First-principles data

Task: estimate the PET-OMAD-S+D3(BJ) (machine-learned potential) result for ordered Al0.125In0.125Ga0.75Sb (F-43m, #216).
Answer: formation energy -0.04 eV/atom

Task: estimate the DFT-r2SCAN result for bismuth replacing selenium in a sheet of S1 Se1 W1 (25% Bi) (remark: doubtful).
Answer: WF 4.55 eV

Q: What does HSE06@PBE give for Be1 Cd2 S1 Se2(010) (Imm2, #44) (18.4 Å film)?
A: The electron affinity is 3.94 eV.

Task: estimate the PET-OMat-S (machine-learned potential) result for aluminum replacing zinc (site 2 of 6) in S5 Te1 Zn6 (P3m1, #156) (1 in 18).
Answer: ΔE_sub 0.38 eV

Task: estimate the MS2 result for alpha-tin monosulfide(110) (3.8 Å film).
Answer: ionization potential (IP) 5.30 eV
When SnS (Pnma) is measured, the ionisation energy is 4.71 eV (single crystal, 300 K, XPS).

Q: What does PET-MAD-S 1.6+D3(BJ) (machine-learned potential) give for Br6 Mg1 Pb2 (P-31m, #162)?
A: The isotropic shear modulus μ (Hill approximation) is 13.16 GPa, the VRH Young's modulus is 34.86 GPa, the elastic tensor component C11 is 47.31 GPa, the elastic tensor component C12 is 24.16 GPa, the elastic tensor component C13 is 27.68 GPa and the elastic tensor component C33 is 44.66 GPa.

Q: What does PET-OMat-S (machine-learned potential) give for Si4 Ta1 Ti1 (Amm2, #38)?
A: The formation energy is -0.44 eV/atom.

Q: What does PBE+D3 give for wurtzite gallium phosphide(10-10) (P6_3mc, #186) (13.3 Å film)?
A: The calculated minimum direct band gap is 1.535 eV.
As measured, GaP (P63mc) has a band gap of 2.19 eV (nanostructure, film, 10 K, photoluminescence excitation).

Task: estimate the DFT-r2SCAN result for In1 La6 Mg1 (Cm, #8).
Answer: electronic density of states near the Fermi level (within about 0.4 eV) 1.210 states/eV per atom

Q: What does DFT-PBEsol give for N2 O1 Si1 Ti1 (Cc, #9)?
A: The average volume per atom is 14.1 Å³/atom.

Task: estimate the r²SCAN+rVV10 result for tetragonal strontium titanate (I4/mcm, #140) (remark: doubtful: it includes the strain energy of another functional's geometry).
Answer: formation energy -3.55 eV/atom
Experimentally, SrTiO3 (Pm-3m) has a formation enthalpy of -1672.4 kJ/mol (298 K).

Q: What does DFT-PBEsol give for a neutral oxygen vacancy in Ba1 I1 O2 Sc1 (Cmcm, #63) (30-atom cell)?
A: The largest atomic shift in the host crystal is 0.117 Å.

Task: estimate the GFN1-xTB (tight binding) result for a neutral carbon-on-silicon antisite (site 1 of 3) in C6 Si5 Sn1 (C2, #5) (36-atom cell).
Answer: calculated max. energy gap near EF 1.943 eV and calculated E_gap (HOMO-LUMO) 1.943 eV

Task: estimate the Tersoff (force field) result for C1 Si3 (P3m1, #156).
Answer: average volume per atom 14.5 Å³/atom

Q: What does DFT-r2SCAN give for the (001) surface of MgTe (magnesium telluride) (Fm-3m, #225) (9.0 Å film)?
A: The surface energy σ is 0.31 J m⁻².

Task: estimate the DFT-PBE result for ferroelectric sodium nitrite(010) (5.4 Å film).
Answer: ionization potential (IP) 6.39 eV

Task: estimate the r²SCAN+rVV10 result for the (11-20) surface of Ag (silver) (R-3m, #166) (7.2 Å film).
Answer: electronic density of states near the Fermi level (within about 0.2 eV) 0.231 states/eV per atom

Task: estimate the DFT-PBEsol result for the (100) surface of PdNi4 (C2/m) (7.2 Å film).
Answer: calculated Eg 0.00 eV

Q: What does PW91 give for Bi1 K1 Na1 Nb1 O6 (F-43m, #216) (remark: doubtful: it includes the strain energy of another functional's geometry)?
A: The energy relative to the composition-weighted average of K2BiNbO6 and Na2BiNbO6 in their Fm-3m forms is 1.659 meV atom⁻¹.

Task: estimate the DFT-PBE result for ordered Zr0.5Ti0.5Si2(010) (Amm2, #38) (3.6 Å film) (remark: doubtful: it includes the strain energy of another functional's geometry).
Answer: surface energy σ 2.03 J m⁻²

Task: estimate the DFT-r2SCAN result for a (111) slab of Fe3 Pt1 (about 8 Å thick, with Au for the outermost Pt).
Answer: electronic density of states near the Fermi level (within about 0.2 eV) 1.048 states/eV per atom, electron spin polarization in an energy window around EF -64.85 % and maximum site-projected spin moment 3.096 Bohr magnetons

Q: What does DFT-r2SCAN give for Co1 Ni1 Ru1 (P3m1, #156)?
A: The electronic density of states near the Fermi level (within about 0.2 eV) is 1.094 states/eV per atom, the average Fermi velocity is 3.510 10⁵ m/s, the electron spin polarization in an energy window around EF is -13.17 % and the maximum site-projected spin moment is 1.903 Bohr magnetons.

Task: estimate the DFT-r2SCAN result for a (100) slab of ordered W0.5Mo0.5Si2 (about 8 Å thick ({001} on the underlying tetragonal axes), with As for the outermost Si).
Answer: WF 4.89 eV

Task: estimate the PBE+D3 result for ordered ZnSn0.25Ge0.25Si0.5N2 (P1, #1).
Answer: energy relative to the composition-weighted average of Zn2GeSiN4 and Zn2SnSiN4 in their Pc forms 1.124 meV atom⁻¹

Q: What does DFT-PBEsol give for a neutral nitrogen vacancy (next to 2 Hf and 4 Zr) in ordered Hf0.6Zr0.4N (C2/m, #12) (30-atom cell)?
A: The average outward displacement of the defect's nearest neighbors is 0.046 Å and the largest atomic shift in the host crystal is 0.057 Å.

Q: What does DFT-r2SCAN give for C1 Cr1 N1 W1 (Pmm2, #25)?
A: The electronic density of states near the Fermi level (within about 0.4 eV) is 0.369 states/eV per atom.

Task: estimate the PET-OMat-S (machine-learned potential) result for the (100) surface of PtNiAl2 (Pmn21) (6.2 Å film).
Answer: surface energy σ 1.56 J m⁻²

Task: estimate the PBE+D3 result for a sheet of CdGeI4 (Pm) (3 layers).
Answer: electron affinity 3.97 eV

Q: What does PBE+D3 give for AlAsO4 (I-4)?
A: The average volume per atom is 15.7 Å³/atom.
In experiments on AlAsO4 (P3121), the volume is 13.68 Å³/atom (diffraction).

Q: What does DFT-r2SCAN give for lead replacing tin (12-fold site) in quasi-skutterudite Ca3Rh4Sn13 (1 in 26)?
A: The ΔE_sub is -0.13 eV.

Q: What does PET-OMat-S (machine-learned potential) give for WTiO4 (P21/c)?
A: The bulk elastic modulus is 207 GPa.

Task: estimate the DFT-PBEsol result for Co1 Mn1(11-20) (P-6m2, #187) (6.1 Å film) (remark: doubtful).
Answer: surface energy σ 3.26 J m⁻²